DFT-PBEsol predicts that MoW$_{2}$ (P$\bar{3}$m1) has a theoretical density of 16.48 g/cm³, a ⟨d$_{NN}$⟩ of 2.724 Å, an a-axis length of 4.451 Å, a unit-cell parameter c of 2.724 Å and a mean distance d$_{avg}$ of the 8 nearest atoms from the Mo site of 2.724 Å.
DFT-PBEsol predicts that Zr$_{2}$TiB$_{6}$ (R$\bar{3}$m) has a theoretical density of 5.685 g/cm³, a ⟨d$_{NN}$⟩ of 2.008 Å, an a-axis length of 5.393 Å, a unit-cell parameter c of 10.27 Å, an average nearest-neighbor distance around Ti (CN = 12) of 2.477 Å and an average nearest-neighbor distance around Zr (CN = 12) of 2.484 Å.
DFT-PBEsol predicts that VMo$_{2}$B$_{6}$ (R$\bar{3}$m) has a theoretical density of 6.802 g/cm³, a ⟨d$_{NN}$⟩ of 1.939 Å, an a-axis length of 5.244 Å, a unit-cell parameter c of 9.461 Å, an average nearest-neighbor distance around V (CN = 12) of 2.352 Å and an average nearest-neighbor distance around Mo (CN = 12) of 2.355 Å.
DFT-PBEsol predicts that Ir (-1.5% biaxial strain parallel to (001)) has a theoretical density of 23.14 g/cm³, a ⟨d$_{NN}$⟩ of 2.668 Å, a minimum distance from Ir to its nearest neighbors of 2.668 Å, a maximum distance from Ir to its first-shell neighbors of 2.704 Å and a strain along the (001) plane normal of 1.184 %. In the lab, unstrained Ir (fcc, Fm-3m) shows a density of 22.5 g/cm³ (293 K).
DFT-PBEsol predicts that rock-salt SrSe (Fm$\bar{3}$m) has a theoretical density of 4.652 g/cm³, a ⟨d$_{NN}$⟩ of 3.098 Å, an a-axis length of 6.196 Å and a mean distance d$_{avg}$ of the 6 nearest atoms from the Sr site of 3.098 Å. Measurements on it find a density of 4.54 g/cm³ and a = 6.24 Å (NaCl type).
DFT-PBEsol gives MgCu2-type ZrW$_{2}$ (-1% biaxial strain parallel to (110)) a theoretical density of 14.15 g/cm³, a ⟨d$_{NN}$⟩ of 2.810 Å, a minimum distance from W to its nearest neighbors of 2.653 Å, a maximum distance from W to its first-shell neighbors of 2.705 Å and a strain along the (110) plane normal of 0.968 %. As measured, unstrained ZrW2 (Cu2Mg type, Fd-3m) has a density of 14.31 g/cm³.
DFT-PBEsol predicts that A15 Ta$_{3}$Au has a theoretical density of 17.71 g/cm³, a ⟨d$_{NN}$⟩ of 2.665 Å, an a-axis length of 5.176 Å and a mean distance d$_{avg}$ of the 12 nearest atoms from the Au site of 2.894 Å. In experiments on it, a = 5.224 Å (A15).
DFT-PBEsol gives Sr$_{4}$TeO$_{3}$ (Pm$\bar{3}$m) a theoretical density of 4.703 g/cm³, a ⟨d$_{NN}$⟩ of 2.853 Å, an a-axis length of 5.706 Å, an average nearest-neighbor distance around O (CN = 6) of 2.853 Å and an average nearest-neighbor distance around Te (CN = 6) of 2.853 Å.
DFT-PBEsol gives VAlNAs (P3m1) a theoretical density of 4.446 g/cm³, a ⟨d$_{NN}$⟩ of 2.045 Å, an a-axis length of 3.502 Å, a unit-cell parameter c of 5.868 Å and a mean distance d$_{avg}$ of the 3 nearest atoms from the V site of 2.037 Å.
DFT-PBEsol gives Cu$_{2}$Ge (P4/nmm) a theoretical density of 8.258 g/cm³, a ⟨d$_{NN}$⟩ of 2.455 Å, an a-axis length of 3.669 Å, a unit-cell parameter c of 5.965 Å and a mean distance d$_{avg}$ of the 9 nearest atoms from the Ge site of 2.562 Å.
DFT-PBEsol gives parascandolaite (KMgF$_{3}$) a theoretical density of 3.144 g/cm³, a ⟨d$_{NN}$⟩ of 2.161 Å, an a-axis length of 3.992 Å and a mean distance d$_{avg}$ of the 12 nearest atoms from the K site of 2.822 Å. In the lab, it shows a density of 3.15 g/cm³ (perovskite, single crystal, 293 K, bulk density) and a = 3.973 Å (perovskite, cubic or pseudocubic perovskite cell).
DFT-r2SCAN predicts that fluorite CeO$_{2}$ (+1% biaxial strain parallel to (001)) has a theoretical density of 7.020 g/cm³, a ⟨d$_{NN}$⟩ of 2.365 Å, a minimum distance from O to its nearest neighbors of 2.365 Å, a maximum distance from O to its first-shell neighbors of 2.365 Å and a strain along the (001) plane normal of -0.572 %. Experiment gives unstrained CeO2 (cubic, Fm-3m) a density of 7.28 g/cm³ (theoretical density).
DFT-PBEsol predicts that Be$_{2}$AlRh$_{3}$ (P$\bar{3}$m1) has a theoretical density of 8.582 g/cm³, a ⟨d$_{NN}$⟩ of 2.420 Å, an a-axis length of 4.004 Å, a unit-cell parameter c of 4.928 Å, an average nearest-neighbor distance around Be (CN = 8) of 2.449 Å and an average nearest-neighbor distance around Al (CN = 8) of 2.471 Å.
DFT-PBEsol gives InB$_{3}$N$_{4}$ (P$\bar{4}$3m) a theoretical density of 5.284 g/cm³, a ⟨d$_{NN}$⟩ of 1.705 Å, an a-axis length of 3.998 Å, an average nearest-neighbor distance around B (CN = 4) of 1.667 Å and an average nearest-neighbor distance around In (CN = 4) of 1.966 Å.
DFT-PBEsol gives La2BiSb (P4/mmm) a theoretical density of 7.355 g/cm³, a ⟨d$_{NN}$⟩ of 3.251 Å, an average nearest-neighbor distance around Sb (CN = 6) of 3.251 Å and an average nearest-neighbor distance around Bi (CN = 6) of 3.251 Å.
DFT-PBEsol predicts that CsLuS$_{2}$ (R$\bar{3}$m) has a theoretical density of 5.760 g/cm³, a ⟨d$_{NN}$⟩ of 2.873 Å, an a-axis length of 3.956 Å, a unit-cell parameter c of 23.74 Å and a mean distance d$_{avg}$ of the 6 nearest atoms from the Cs site of 3.404 Å. In the lab, it shows a = 3.98, c = 23.91 Å.
DFT-PBEsol predicts that ordered Cd$_{0.5}$Hg$_{0.5}$Se (P$\bar{4}$m2) has a theoretical density of 6.840 g/cm³, a ⟨d$_{NN}$⟩ of 2.643 Å, an average nearest-neighbor distance around Hg (CN = 4) of 2.657 Å and an average nearest-neighbor distance around Cd (CN = 4) of 2.639 Å.
DFT-PBEsol predicts that hcp Sc (P63/mmc) has a theoretical density of 3.157 g/cm³, a ⟨d$_{NN}$⟩ of 3.168 Å, an a-axis length of 3.279 Å, a unit-cell parameter c of 5.080 Å and a mean distance d$_{avg}$ of the 12 nearest atoms from the Sc site of 3.223 Å. Experiment gives it a density of 2.99 g/cm³ (α, 293 K) and a = 3.309, c = 5.268 Å (hcp).
DFT-PBEsol predicts that Al$_{2}$BSb$_{3}$ (I$\bar{4}$m2) has a theoretical density of 4.736 g/cm³, a ⟨d$_{NN}$⟩ of 2.500 Å, an a-axis length of 4.097 Å, a unit-cell parameter c of 17.97 Å and a mean distance d$_{avg}$ of the 4 nearest atoms from the Sb site of 2.542 Å.
DFT-PBEsol predicts that pyrite-type RuS$_{2}$ has a theoretical density of 6.317 g/cm³, a ⟨d$_{NN}$⟩ of 2.242 Å, an a-axis length of 5.580 Å and a mean distance d$_{avg}$ of the 6 nearest atoms from the Ru site of 2.335 Å. Experimentally, RuS2 (Pa-3) has a density of 6.248 g/cm³ (laurite, X-ray density) and a = 5.6 Å (pyrite, 298 K, X-ray diffraction).
DFT-PBEsol gives InYAl2N4 (I-4) a theoretical density of 4.942 g/cm³, a ⟨d$_{NN}$⟩ of 1.981 Å, an a-axis length of 4.829 Å, a unit-cell parameter c of 9.041 Å and a mean distance d$_{avg}$ of the 4 nearest atoms from the Y site of 2.232 Å.
DFT-PBEsol predicts that AgGaTe$_{2}$ (I$\bar{4}$2d) has a theoretical density of 6.025 g/cm³, a ⟨d$_{NN}$⟩ of 2.663 Å, an a-axis length of 6.270 Å, a unit-cell parameter c of 12.14 Å and a mean distance d$_{avg}$ of the 4 nearest atoms from the Ga site of 2.638 Å. Experimentally, it has a density of 6.05 g/cm³ (chalcopyrite, X-ray) and a = 6.3 Å (chalcopyrite, 300 K).
DFT-r2SCAN predicts that W$_{2}$Si$_{3}$ (I4/mmm) has a theoretical density of 10.98 g/cm³, a ⟨d$_{NN}$⟩ of 2.600 Å, an a-axis length of 3.158 Å, a unit-cell parameter c of 13.70 Å and a mean distance d$_{avg}$ of the 10 nearest atoms from the Si site of 2.639 Å.
DFT-PBEsol gives InBAs$_{2}$ (P$\bar{4}$m2) (remark: doubtful) a theoretical density of 5.696 g/cm³.